AlGaScN₃ in I4mm, (110) facet, 8.6 Å thick | SCAN (remark: doubtful: it includes the strain energy of another functional's geometry) | surface energy γ 1.03 J m-2
rutile titanium dioxide in P4₂/mnm, (100) facet, 13.9 Å thick | GGA-PBEsol (remark: doubtful: it includes the strain energy of another functional's geometry) | surface energy γ 0.78 J m-2; vs experiment: TiO2 (rutile, P42/mnm): mean surface energy 2.2 J/m² (anhydrous surface)
VCuOTe in P4/nmm, (100) facet, 3.6 Å thick | GGA-PBEsol | average nearest-neighbor distance 2.163 Å | extent of the slab's atomic coordinates along the surface normal 2.349 Å | minimum interatomic distance 1.887 Å
In₃Ni₂ in P3̄m1 | GGA-PBE | lattice parameter a 4.432 Å | unit-cell parameter c 5.369 Å; vs experiment: a = 4.387, c = 5.295 Å (diffraction)
HfSeTe, Nb substitutional on Hf (Nb_Hf) in a sheet, Nb doping level: 14.3% | GGA-PBE (remark: doubtful) | vacuum work function 4.86 eV
LiAgCl₂ in R3̄m, (101̄0) facet, 6.4 Å thick | r²SCAN | surface energy γ 0.34 J m-2
Zn₂Cd₄Te₃S₃ in C2 | Stillinger-Weber (force field) | incompressibility 59 GPa
Al₂La₂I in P6₃/mmc, neutral La vacancy defect (Vac_La), calculated in a cell of 30 atoms | PW91 | density of states within about 0.4 eV of the Fermi energy 0.568 states/eV per atom
Mo2CoS4 in C2/m, (100) surface, 16.9 Å film | GGA-PBE | vacuum work function 3.83 eV
Pd₂Ag₃LiH₄ in Amm2, (010) facet, 6.9 Å thick | GGA-PBEsol | density of states within about 0.2 eV of the Fermi energy 0.154 states/eV per atom
cotunnite (lead chloride) in Pnma | GGA-PBE | computed band gap 3.83 eV; vs experiment: band gap 4.86 eV (orthorhombic, 5 K, from n=1 and n=2 excitons, assumed hydrogenic, exciton series)
InScN₂ in C2/m, (100) facet, 14.5 Å thick | rev-vdW-DF2 (remark: doubtful: it includes the strain energy of another functional's geometry) | surface energy γ 2.21 J m-2